First-principles data

Formula	Symmetry	System	Functional	Remark	Result	observed
InAlN2	No. 166	-	r2SCAN+D4	-	cell volume per atom 10.3 A^3/atom	-
Ti3Co3Ge2Si	No. 143	gallium on the germanium site (Ga_Ge) (next to 6 Co and 3 Ti), site fraction 1/6	r2SCAN meta-GGA	-	DOS near E_F (about ±0.4 eV) 0.668 states/eV per atom	-
Ga4Se3S	No. 156	germanium on the gallium site (Ge_Ga) (site 1 of 4), site fraction 1/16	PBE+D3(BJ)	-	a-axis length 3.751 Å; c 15.88 Å; mean distance between the dopant and its 4 nearest neighbours 2.530 Å; relative variation of the volume per atom 0.395 %	-
TiWRh2	P4/mmm	-	SCAN	-	DOS near E_F (about ±0.4 eV) 0.768 states/eV per atom	-
ZnSiN2	No. 156	(11-20)-oriented surface, 6.1 Å slab	revPBE+D3(BJ)	-	E_vac − E_CBM 3.88 eV	-
VSeO4	No. 14	neutral vacant oxygen site (Va_O) (next to 1 Se and 2 V), simulation box of 48 atoms	optB88-vdW	-	M_tot per cell 8 μB; largest on-site spin moment 0.994 μB	-
SnGe3	Fmm2	-	PET-OMAD-S (machine-learned potential)	-	Voigt–Reuss–Hill shear modulus 20.27 GPa; polycrystalline Young's modulus (Hill) 53.66 GPa; polycrystalline Poisson's ratio ν (Hill average) 0.324; empirically predicted hardness H_V 3.061 GPa; longitudinal wave velocity of the polycrystalline aggregate 3.884 km/s; aggregate shear-wave velocity V_S 1.984 km/s	-
CoAgAl2	No. 123	(110)-oriented surface, 8.1 Å slab	DFT-LDA	-	DOS near E_F (about ±0.2 eV) 0.493 states/eV per atom; largest on-site spin moment 0.001 μB	-
2H-WTe2	P63/mmc	sheet, 4 layers	rev-vdW-DF2	-	E_vac − E_CBM 3.96 eV	-
Sc3InN4	No. 123	(110)-oriented surface, 11.4 Å slab	HSE06+D3(BJ)-ATM	-	ionization energy 4.41 eV	-
B1 TiC	-	-	DFT (PBE)	-	DOS near E_F (about ±0.2 eV) 0.150 states/eV per atom; Fermi velocity averaged over the Fermi surface 5.695 10⁵ m/s	-
VTa2NbC4	Pmm2	-	DFT (PBEsol)	-	DOS near E_F (about ±0.4 eV) 0.416 states/eV per atom	-
AlAs	-	(110)-oriented surface, 8.0 Å slab	r2SCAN meta-GGA	-	calculated energy band gap 1.53 eV	bulk AlAs (F-43m): band gap 2.2 eV (0 K)
Hg	-	(101)-oriented slab, ca. 12 Å thick, outermost mercury exchanged for cadmium	DFT (PBEsol)	-	average nearest-neighbour interatomic distance 3.067 Å; thickness between the outermost atoms 9.807 Å; separation between a replacement atom and the closest atom in the rest of the thin film 3.057 Å	-
In2SeS	P-3m1	sheet, 1 layer	HSE06 hybrid DFT	doubtful	E_vac − E_CBM 4.29 eV	-
Ta7NbC8	No. 12	neutral vacant carbon site (Va_C) (site 1 of 4), 32-atom cell, μ_i = μ_i(pure element)	DFT (PBE)	-	formation energy E_f 0.43 eV	-
Ce2ZrS6	No. 164	-	DFT (PBE)	-	calculated ε(lowest unoccupied) − ε(highest occupied) 0.131 eV	-
Ga2Al2N3P	No. 156	sulfur on the phosphorus site (S_P), site fraction 1/4	DFT (PBE)	-	DOS near E_F (about ±0.4 eV) 0.102 states/eV per atom	-
alpha-HfNBr	-	-	HSE06@PBE	-	calculated direct gap E_g,dir 3.330 eV	-
4H-SnS2	No. 186	isolated sheet, 5 monolayers	HSE06@PBE	-	calculated direct gap E_g,dir 2.289 eV	bulk SnS2 (P-3m1): smallest direct gap 2.88 eV (optical measurement)
Cu2TlSe2	I4/mmm	(100) surface, 5.7 Å film	BLYP	-	workfunction 4.90 eV	-
WMoSeTe3	No. 156	neutral molybdenum-on-tungsten antisite defect (Mo_W), simulation box of 24 atoms	rev-vdW-DF2	-	average nearest-neighbor outward relaxation at the defect site -0.001 Å; maximum host-atom displacement 0.009 Å	-
BiSbSTe2	R3m	sheet, 2 layers	PBE+D3(BJ)	doubtful	E_vac − E_CBM 5.45 eV	-
Cu6AlSn	No. 25	-	PET-MAD-S 1.6 (machine-learned potential)	-	cell volume per atom 13.0 A^3/atom	-